Calculated properties

[PBEsol] Cu3Au-type TaIr₃: cell volume per atom = 15 Å³/atom [measured: volume = 14.70 Å³/atom (diffraction)]
[GFN1-xTB (tight binding)] 3C-gallium phosphide, under biaxial strain of +2.4% in the (001) plane: cell volume per atom = 23 Å³/atom [measured: unstrained GaP (F-43m): volume = 20.24 Å³/atom (diffraction)]
[PBE] AlCu (P6₃/mmc, hexagonal): cell volume per atom = 14 Å³/atom [measured: AlCu (C2/m): volume = 14.03 Å³/atom (diffraction)]
[PBEsol] B2 ScAg: cell volume per atom = 19 Å³/atom [measured: volume = 19.86 Å³/atom (diffraction)]
[PBEsol] magnesium oxide (Fm3̄m, cubic), under biaxial strain of -1.2% in the (001) plane: cell volume per atom = 9 Å³/atom [measured: unstrained MgO (Fm-3m): volume = 9.33 Å³/atom (diffraction)]
[BKS (force field)] stishovite (silica): cell volume per atom = 8 Å³/atom [measured: volume = 7.77 Å³/atom (diffraction)]
[LDA] zirconium monophosphide (Fm3̄m, cubic): cell volume per atom = 18 Å³/atom [measured: volume = 18.30 Å³/atom (diffraction)]
[PET-OMAD-S (machine-learned potential)] wurtzite indium arsenide: cell volume per atom = 28 Å³/atom [measured: InAs (F-43m): volume = 27.79 Å³/atom (diffraction)]
[PET-MAD-S 1.6 (machine-learned potential)] AlPO4 (I-4), at 4 GPa: cell volume per atom = 13 Å³/atom [measured: AlPO4 (P3221) at ambient pressure: volume = 12.88 Å³/atom (298 K, diffraction)]
[SevenNet-0 (machine-learned potential)] Na2Au (I4/mcm): cell volume per atom = 26 Å³/atom [measured: volume = 25.31 Å³/atom (diffraction)]
[PBE] InAl₂As₂Sb (I4̄m2, tetragonal): cell volume per atom = 28 Å³/atom
[PBEsol] ordered PdGe₀.₅Si₀.₅ (P4/mmm, tetragonal): cell volume per atom = 15 Å³/atom
[PBE] delafossite CuAlO2 (R-3m), at 16 GPa: cell volume per atom = 9 Å³/atom [measured: CuAlO2 (R-3m) at ambient pressure: volume = 10.04 Å³/atom (diffraction)]
[LDA] TaTiC₂ (P4/mmm, tetragonal), superlattice with a 1 + 1 repeat: cell volume per atom = 10 Å³/atom
[r2SCAN] cubic cesium silver indium chloride: cell volume per atom = 29 Å³/atom [measured: volume = 28.68 Å³/atom (213 K, diffraction)]
[MEAM (force field)] Li (Im-3m), at 1 GPa: cell volume per atom = 20 Å³/atom [measured: Li (Im-3m) at ambient pressure: volume = 21.05 Å³/atom (20 K, diffraction)]